Simulation summary

Ba3VSe5 [I4/mcm] was studied in DFT-PBEsol, where its V/N equals 28.9 Å³ per atom.
tetragonal SnPbSe$_{2}$ [P4/mmm, no. 123] (+1.6% biaxial strain in the (001) plane) was studied in PET-OMAD-S (machine-learned potential), where its V/N equals 28.2 Å³ per atom.
hexagonal ZnCu$_{3}$ [P$\bar{6}$m2, no. 187] was studied in optB88-vdW, where its V/N equals 12.2 Å³ per atom.
tetragonal BSi$_{2}$P [I$\bar{4}$2d, no. 122] (at 6 GPa) was studied in DFT-HSE06, where its V/N equals 14.5 Å³ per atom.
SnBi4Se7 [P-3m1] was studied in r²SCAN+rVV10, where its V/N equals 28.6 Å³ per atom.
cubic Ru$_{4}$YLa [F$\bar{4}$3m, no. 216] was studied in DFT-PBEsol, where its V/N equals 17.8 Å³ per atom.
tetragonal LiGaSe$_{2}$ (lithium gallium selenide) [P$\bar{4}$m2, no. 115] was studied in DFT-PBEsol, where its V/N equals 22.7 Å³ per atom. In the lab, LiGaSe2 (Pna21) shows a volume of 22.98 Å³/atom (diffraction).
tetragonal K$_{2}$SCl$_{4}$ [I4/mmm, no. 139] was studied in DFT-r2SCAN, where its V/N equals 29.3 Å³ per atom.
monoclinic AlBP$_{2}$ [Cm, no. 8] was studied in DFT-PBEsol, where its V/N equals 15.6 Å³ per atom.
rhombohedral ScRbS$_{2}$ [R$\bar{3}$m, no. 166] was studied in PET-OMAD-S (machine-learned potential), where its V/N equals 23.5 Å³ per atom. As measured, it has a volume of 23.98 Å³/atom (293 K, diffraction).
monoclinic ReMn$_{2}$CrTa$_{2}$ [C2/m, no. 12] was studied in PET-OMat-S (machine-learned potential), where its V/N equals 14.2 Å³ per atom.
antifluorite dicalcium silicide (+4.5% uniaxial strain along [001]) was studied in DFT (LDA), where its V/N equals 29.6 Å³ per atom.
Al5GaSn [P4/mmm] was studied in r²SCAN+SOC, where its V/N equals 18.9 Å³ per atom.
Within DFT-HSE06, Ta2SiGe [P2/m] is found to have a V/N of 16.1 Å³ per atom.
Within DFT-r2SCAN, triclinic AuCaF$_{5}$ [P$\bar{1}$, no. 2] is found to have a V/N of 17.0 Å³ per atom.
Within DFT-PBEsol, orthorhombic SnZrO$_{4}$ [Cmmm, no. 65] (at 2 GPa) is found to have a V/N of 12.3 Å³ per atom.
Within rVV10, LaCoSi2 [Cmcm] is found to have a V/N of 18.3 Å³ per atom.
monoclinic Ba$_{2}$Sb$_{2}$Se$_{5}$ [P2$_{1}$/c, no. 14] was studied in MACE-MPA-0 (machine-learned potential), where its V/N equals 33.8 Å³ per atom.
tetragonal Ga$_{2}$AgLiS$_{4}$ [I$\bar{4}$2m, no. 121] was studied in DFT (LDA), where its V/N equals 19.4 Å³ per atom.
Within DFT-r2SCAN, orthorhombic CuNiRuTa [Pmmm, no. 47] is found to have a V/N of 13.2 Å³ per atom.
tetragonal Zn$_{3}$Hf [I4/mmm, no. 139] was studied in DFT-HSE06, where its V/N equals 16.2 Å³ per atom.
trigonal CsSbTeO$_{6}$ [P312, no. 149] was studied in MACE-MPA-0 (machine-learned potential), where its V/N equals 19.0 Å³ per atom.
Within PBEsol+D3, tetragonal SnAl$_{2}$Te [I$\bar{4}$2d, no. 122] is found to have a V/N of 29.4 Å³ per atom.
orthorhombic GeSi$_{4}$C$_{5}$ [Imm2, no. 44] was studied in PET-OMAD-S (machine-learned potential), where its V/N equals 10.6 Å³ per atom.